Computed values

With PET-OMAD-S (machine-learned potential), we obtain for Ag2ZnGeSe4 [I-42m] an average volume per atom of 24.2 Å³ per atom.

With r²SCAN, we obtain for Ga2Ru [Fddd] (+2.25% isotropic strain within the (001) plane) an average volume per atom of 14.4 Å³ per atom.

With B1WC, we obtain for Ba3Ag2Cd2As4 [P-3m1] an average volume per atom of 26.7 Å³ per atom.

Calculations on SSn4Te3 [R-3m] with DFT-LDA yield an average volume per atom of 28.4 Å³ per atom.

Calculations on ClHNa2O [P21/m] with r2SCAN+D3(BJ) yield an average volume per atom of 14.6 Å³ per atom.

Experiment gives Sc2RuIn (P4/mmm) at ambient pressure a volume of 19.23 Å³/atom (293 K, diffraction). Calculations on Sc2RuIn [P4/mmm] (at 6 GPa) with PET-OMAD-S (machine-learned potential) yield an average volume per atom of 17.7 Å³ per atom.

Calculations on CoCrCu2O4 [C2/m] with HISS yield an average volume per atom of 10.3 Å³ per atom.

Calculations on Cd4HgSeTe4 [I-4] (uniaxial strain ∥ [110]: +2.4%) with PET-MAD-S 1.6 (machine-learned potential) yield an average volume per atom of 34.1 Å³ per atom.

With r²SCAN, we obtain for Al3AsInPSb2 [Amm2] an average volume per atom of 26.7 Å³ per atom.

With r²SCAN, we obtain for cesium hydrogen sulfide (CsHS) [P21/m] (+0.5% isotropic strain within the (010) plane) an average volume per atom of 31.3 Å³ per atom.

Calculations on AlAs2Ga3P2 [Cmm2] with MS1 yield an average volume per atom of 21.8 Å³ per atom.

With rev-vdW-DF2, we obtain for NbSe4Ti [P-3m1] an average volume per atom of 22.0 Å³ per atom.

With rVV10, we obtain for CdF4N4Zn [C2/m] (remark: doubtful: the cell isn't fully relaxed) an average volume per atom of 15.2 Å³ per atom.

Measurements on BeNaSb (P63/mmc) find a volume of 23.10 Å³/atom (diffraction). With GGA-PBEsol, we obtain for BeNaSb [P4/nmm] an average volume per atom of 21.0 Å³ per atom.

With GGA-PBEsol, we obtain for MoRu2Ti3 [P4/mmm] an average volume per atom of 14.5 Å³ per atom.

With DFT-LDA, we obtain for Pb2Zn2S3Se [P3m1] an average volume per atom of 25.6 Å³ per atom.